Computed values

At the rev-vdW-DF2 level, 2H-tungsten(IV) sulfide in No. 194 (under uniaxial strain of +2% in the [11-20] direction) shows a V/N of 18.2 Å³ per atom. When unstrained WS2 (P63/mmc) is measured, the volume is 17.68 Å³/atom (diffraction).
According to r2SCAN, Sn6SiO8 in No. 216 has an effective mass of electrons of 0.47 m0.
At the rVV10 level, hafnium(IV) telluride in No. 186 shows a V/N of 31.9 Å³ per atom.
At the HSE06 level, Sc4InAl in P-6m2 shows an elastic stiffness constant C33 of 147.6 GPa, an elastic stiffness constant C44 of 51.01 GPa, a ν (Hill average) of 0.258, a longitudinal sound speed in the polycrystalline material of 5.692 km s⁻¹, a polycrystalline shear wave velocity of 3.250 km s⁻¹ and a ΘD (elastic) of 382.3 K.
According to PBEsol, Al6Ir2CoNb3 in No. 65 has a computed band gap Eg of 0.00 eV.
According to PBEsol, α-quartz silicon(IV) oxide in No. 154 (biaxial ε∥ = -2%, (0001) plane) has a computed minimum direct energy gap of 6.075 eV. When unstrained SiO2 (P42/mnm) is measured, the optical gap is 8.75 eV (single crystal, 290 K, optical absorption threshold).
According to r2SCAN, LiSb3O4Br2 in No. 38 (cell parameters taken from LiSb3O4Cl2) (remark: without LO-TO splitting) has a maximum zone-center phonon frequency (no LO-TO splitting) of 577 cm-1.
At the r2SCAN+rVV10 level, AlBN2 in No. 8 shows a distance from nitrogen to the closest atom in its first coordination shell of 1.496 Å and a longest center-to-vertex distance in the N coordination polyhedron of 1.509 Å.
At the mBEEF level, gallium orthovanadate in No. 82 shows an effective mass of electrons of 2.26 m0.
At the r2SCAN level, GaCsSe2 in No. 15 (remark: doubtful) shows an effective mass of electrons of 0.69 m0.
At the PBEsol level, NiIrRu2 in No. 25 shows a N(E) within ~0.2 eV of EF of 1.148 states/eV per atom, an average band velocity magnitude at EF of 3.560 10⁵ m/s, a modulus of rigidity (Hill average) of 185.6 GPa, an isotropic Young's modulus in the Voigt–Reuss–Hill (VRH) scheme of 468.4 GPa, a polarization-averaged intraband plasma energy of 6.300 eV and a direction-averaged resistivity scaling figure of merit (ρ0λ) of 5.729 10⁻¹⁶ Ω m².
At the PBEsol level, elemental silicon in No. 206 (remark: without LO-TO splitting) shows a maximum zone-center phonon frequency (no LO-TO splitting) of 458 cm-1. Experiment gives Si (diamond, Fd-3m) a highest zone-centre phonon of 520.2 cm⁻¹ (single crystal, 298 K, Raman scattering).